| Compound | Symmetry | Theory | Remark | Result | measured |
|---|---|---|---|---|---|
| Rb3VF6 | C2/m | HSE06 | - | theoretical lowest direct bandgap 3.71 eV | - |
| Ti2I2BrCl | Pmn21 | HSE06 | - | theoretical lowest direct bandgap 2.64 eV; theoretical SOC-corrected band gap 2.56 eV | - |
| C12H17N3O3 | P-1 | HSE06 | - | theoretical lowest direct bandgap 2.78 eV; theoretical SOC-corrected band gap 2.76 eV | - |
| La2CuTiS5 | Cmc21 | HSE06 | - | theoretical lowest direct bandgap 1.51 eV | - |
| NaLiTeF6 | P42nm | HSE06 | - | theoretical lowest direct bandgap 5.40 eV; theoretical SOC-corrected band gap 5.16 eV; theoretical smallest same-k valence-to-conduction gap with SOC 5.17 eV | - |
| CaMg2SbN | P4/mmm | HSE06 | - | theoretical lowest direct bandgap 0.68 eV; theoretical SOC-corrected band gap 0.48 eV; theoretical smallest same-k valence-to-conduction gap with SOC 0.48 eV | - |
| K3IrCl6 | P21/c | HSE06 | - | theoretical lowest direct bandgap 3.57 eV; theoretical SOC-corrected band gap 3.35 eV; theoretical smallest same-k valence-to-conduction gap with SOC 3.35 eV | - |
| C2H4CuN8O2 | P-1 | HSE06 | - | theoretical lowest direct bandgap 4.27 eV | - |
| FrSmZnSe3 | Cmcm | r2SCAN+rVV10 | 4f levels left out | theoretical lowest direct bandgap 2.41 eV; theoretical SOC-corrected band gap 2.28 eV; theoretical smallest same-k valence-to-conduction gap with SOC 2.28 eV | - |
| Na2ZrGeTe4 | P2/m | HSE06 | - | theoretical lowest direct bandgap 0.71 eV; theoretical SOC-corrected band gap 0.46 eV; theoretical smallest same-k valence-to-conduction gap with SOC 0.62 eV | - |
| NbPS6 | I41/acd | HSE06 | - | theoretical lowest direct bandgap 1.27 eV; theoretical SOC-corrected band gap 1.28 eV | - |
| AgCuIn2Se4 | I-4 | r2SCAN+rVV10 | - | theoretical lowest direct bandgap 0.11 eV | AgCuIn2Se4 (alloy, I-42d): band gap 1.14 eV (film, optical absorption) |
| ordered Cs0.5Na0.5C | Pbcm | r²SCAN | - | theoretical lowest direct bandgap 3.67 eV | - |
| PbRhPuO6 | P-31c | HSE06 | - | theoretical lowest direct bandgap 1.68 eV | - |
| Sr3MnSnO7 | I4mm | HSE06 | - | theoretical lowest direct bandgap 1.80 eV; theoretical SOC-corrected band gap 1.80 eV | - |
| C24H26Cd2N4O10 | P-1 | HSE06 | - | theoretical lowest direct bandgap 4.60 eV; theoretical SOC-corrected band gap 4.57 eV | - |
| Sr3TiO5 | I4/mcm | GW (G₀W₀@r2SCAN) | - | theoretical lowest direct bandgap 5.53 eV; Z factor at the valence band edge 0.76; QP weight at the CBM 0.80; theoretical SOC-corrected band gap 5.49 eV; theoretical smallest same-k valence-to-conduction gap with SOC 5.53 eV | - |
| MnCrNbO6 | P42nm | HSE06 | - | theoretical lowest direct bandgap 2.48 eV | - |
| K3Y3PuSe8 | R-3m | r2SCAN+rVV10 | - | theoretical lowest direct bandgap 0.67 eV; theoretical SOC-corrected band gap 0.72 eV | - |
| LiMnPa2Se6 | R3 | HSE06 | - | theoretical lowest direct bandgap 2.00 eV | - |
| CsIF2 | P63/mmc | HSE06 | - | theoretical lowest direct bandgap 3.93 eV; theoretical SOC-corrected band gap 3.64 eV; theoretical smallest same-k valence-to-conduction gap with SOC 3.64 eV | - |
| LiNpCl6 | R-3 | HSE06 | - | theoretical lowest direct bandgap 2.59 eV | - |
| CsNaTcO4 | I-4 | HSE06 | - | theoretical lowest direct bandgap 2.10 eV | - |
| Ca2InMoO6 | P21/c | HSE06 | - | theoretical lowest direct bandgap 1.96 eV | - |